{"formula": "Sn₂Ge₂SeTe₃", "sg": "#8", "case": "+0.75% uniaxial strain along [001]", "xc": "DFT-PBE", "remark": "doubtful: the gap is so narrow that the bands may be inverted", "hole mass (harmonic mean over directions) [m_e]": 0.337}
{"formula": "Sn2SiGe7C10", "sg": "C2", "case": "+0.75% shear strain between [100] and [001]", "xc": "GFN1-xTB (tight binding)", "hole mass (harmonic mean over directions) [m_e]": 0.577, "energy relative to the unstrained cell [meV/atom]": 0.298, "shear stress [GPa]": 1.022}
{"formula": "Ge₂SiN₄", "sg": "#160", "case": "+1.5% biaxial strain in the (0001) plane", "xc": "DFT-PBE", "hole mass (harmonic mean over directions) [m_e]": 0.707, "mean in-plane stress, positive in tension [GPa]": 8.736}
{"formula": "Ga₄Al₂P₃As₃", "sg": "#115", "xc": "DFT-PBE", "hole mass (harmonic mean over directions) [m_e]": 0.179}
{"formula": "cubic SrTiO₃", "sg": "#221", "xc": "DFT (LDA)", "remark": "doubtful", "hole mass (harmonic mean over directions) [m_e]": 1.089}
{"formula": "ramsdellite MnO₂", "case": "+1.5% biaxial strain in the (001) plane", "xc": "DFT-PBE", "hole mass (harmonic mean over directions) [m_e]": 1.882, "largest spin moment on one atom [μB]": 2.621, "energy relative to the unstrained cell [meV/atom]": 4.337, "mean in-plane stress, positive in tension [GPa]": 4.670, "experimental value": "unstrained MnO2 (P42/mnm): ordered moment = 2.34 μB (for Mn)"}
{"formula": "HfSi₄C₅", "sg": "#119", "xc": "DFT-PBE", "hole mass (harmonic mean over directions) [m_e]": 0.690}
{"formula": "Ge₈S₂Se₅Te", "sg": "#6", "xc": "DFT (LDA)", "hole mass (harmonic mean over directions) [m_e]": 0.404}
{"formula": "antifluorite Li₂Te", "xc": "TASK", "hole mass (harmonic mean over directions) [m_e]": 0.576}
{"formula": "Ga₃Al₃P₄As₂", "sg": "#25", "xc": "DFT (LDA)", "hole mass (harmonic mean over directions) [m_e]": 0.243}
{"formula": "MgZnSiO₄", "sg": "#24", "case": "+3% shear strain between [010] and [100]", "xc": "PBEsol+D3", "remark": "doubtful", "hole mass (harmonic mean over directions) [m_e]": 3.175}
{"formula": "SrLuGaO₄ (strontium lutetium gallium oxide)", "sg": "#107", "xc": "DFT (r2SCAN)", "hole mass (harmonic mean over directions) [m_e]": 1.512}
{"formula": "In₂B₃N₃P₂", "sg": "#8", "case": "at 5 GPa", "xc": "WC", "hole mass (harmonic mean over directions) [m_e]": 0.604}
{"formula": "Sr2HfSnO6", "sg": "I4/m", "xc": "RPBE", "remark": "doubtful", "hole mass (harmonic mean over directions) [m_e]": 2.295}
{"formula": "AuInO₃ (gold indium oxide)", "sg": "#15", "case": "-3% biaxial strain in the (010) plane, other dimensions held", "xc": "DFT-PBE", "remark": "doubtful", "hole mass (harmonic mean over directions) [m_e]": 1.583}
{"formula": "Mg₃STe₂", "sg": "#156", "xc": "GLLB-SC", "hole mass (harmonic mean over directions) [m_e]": 0.540}
{"formula": "HfGeSi2O8", "sg": "Pmmm", "case": "at 10 GPa", "xc": "DFT-PBEsol", "hole mass (harmonic mean over directions) [m_e]": 1.641}
{"formula": "H₂HgGeO₄", "sg": "#26", "case": "on the lattice of H2HgSiO4", "xc": "DFT-PBEsol", "remark": "doubtful: a control may not isolate what it is meant to, or may not be quite as described", "hole mass (harmonic mean over directions) [m_e]": 1.631}
{"formula": "MgCd₄S₅ (magnesium cadmium sulfide)", "sg": "#160", "xc": "DFT-PBE", "hole mass (harmonic mean over directions) [m_e]": 0.419}
{"formula": "HfSiC₂", "sg": "#156", "xc": "DFT (r2SCAN)", "remark": "doubtful", "hole mass (harmonic mean over directions) [m_e]": 0.901}
{"formula": "LaScTa₂O₈ (lanthanum scandium tantalum oxide)", "sg": "#3", "case": "on the lattice of LaYTa2O8", "xc": "DFT-PBE", "remark": "doubtful", "hole mass (harmonic mean over directions) [m_e]": 3.362}
{"formula": "Na2AlInSi4O12", "sg": "C2", "case": "+1.2% biaxial strain in the (001) plane", "xc": "DFT-PBE", "hole mass (harmonic mean over directions) [m_e]": 3.143, "energy relative to the unstrained cell [meV/atom]": 1.561, "mean in-plane stress, positive in tension [GPa]": 2.107}
{"formula": "SrSc₂TiO₆ (strontium scandium titanium oxide)", "sg": "#146", "xc": "DFT (LDA)", "remark": "doubtful", "hole mass (harmonic mean over directions) [m_e]": 2.250}
{"formula": "AlLuO₃ (aluminum lutetium oxide)", "sg": "#164", "xc": "DFT-PBEsol", "hole mass (harmonic mean over directions) [m_e]": 0.965}